silver orthothiophosphate (#121); TM; calculated band gap: 1.16 eV [observed: Ag3PS4 (Pmn21): band gap 2.43 eV (powder, diffuse reflectance)]
wurtzite zinc monoxide (#186), +2.4% (10-10) biaxial strain, out-of-plane dimension fixed; DFT-r2SCAN (remark: without LO-TO splitting); highest Γ-point phonon frequency: 511 cm⁻¹ [observed: unstrained ZnO (P63mc): highest zone-centre phonon 551.7 cm⁻¹ (single crystal, 10 K, inelastic neutron scattering)]
Zr2TiSi6 (#21); DFT-r2SCAN; λ: 0.462; mean free path l_e of conduction electrons at 300 K: 6.535 nm
rock-salt ZrC (Fm-3m); DFT-PBEsol; N(E) within ~0.2 eV of E_F: 0.153 states/eV per atom; ⟨v_F⟩: 5.575 10⁵ m/s; arithmetic mean of the Voigt and Reuss shear moduli: 171.1 GPa; VRH-averaged elastic modulus E: 413.5 GPa; elastic tensor component C11: 499.3 GPa; elastic tensor component C12: 105.2 GPa [observed: shear modulus 172 GPa (single crystal, 298 K, carbon-deficient, C/Zr 0.89-0.94), Young's modulus 410 GPa (cubic), C11 470 GPa (rock salt (B1)), C12 98.7 GPa (rock salt, single crystal)]
PdPt5Ag2 (#71), uniaxially strained by -0.8% along [001]; HISS; volume: 15.4 Å3/atom
Mg3RhAg2 (#123); PET-MAD-S 1.6 (machine-learned potential); arithmetic mean of the Voigt and Reuss shear moduli: 42.04 GPa; VRH-averaged elastic modulus E: 106.9 GPa; elastic tensor component C11: 124.4 GPa; elastic tensor component C12: 55.15 GPa; elastic tensor component C13: 63.79 GPa; elastic tensor component C33: 91.39 GPa
InGa2Al3N6 (#156); DFT-PBEsol; volume: 11.6 Å3/atom
TaVN (#164), using the TaNbN cell parameters; PBEsol+DMFT; largest paramagnetic-state d-shell local moment at long times: 0.239 μB; maximum short-time (τ = 0) d-shell moment: 1.865 μB; quasiparticle mass enhancement 1/Z: 1.208
Al5Bi2AsSe3 (Pmm2); SevenNet-l3i5 (machine-learned potential); volume: 29.9 Å3/atom
TaVMoRu (P4mm); PET-MAD-S 1.6 (machine-learned potential) (remark: without LO-TO splitting); highest Γ-point phonon frequency: 275 cm⁻¹
InAl3P3Sb (#25), +3% (001) biaxial strain, out-of-plane dimension fixed; PET-OMAD-S (machine-learned potential) (remark: without LO-TO splitting); highest Γ-point phonon frequency: 388 cm⁻¹
BaFe2PAs (#107), uniaxially strained by -1.5% along [100]; DFT-PBEsol; frequency of the lowest Γ-point optical mode (negative values denote imaginary frequencies): 100.9 cm⁻¹
CuIn2AsTe2 (I-4m2); PET-OMAD-S (machine-learned potential); arithmetic mean of the Voigt and Reuss shear moduli: 20.16 GPa; VRH-averaged elastic modulus E: 53.32 GPa; elastic tensor component C11: 81.84 GPa; elastic tensor component C12: 26.35 GPa; elastic tensor component C13: 42.07 GPa; elastic tensor component C33: 66.42 GPa
SnZrSi2O7 (C2), on the lattice of SnZrGe2O7; DFT-HSE06 (remark: without LO-TO splitting); highest Γ-point phonon frequency: 949 cm⁻¹
Cd3SnTe4 (#121); mBEEF; ΔE_f: -0.39 eV per atom
ZrWS2Te2 (#156), using the TiWS2Te2 cell parameters; rVV10; N(E) within ~0.2 eV of E_F: 0.563 states/eV per atom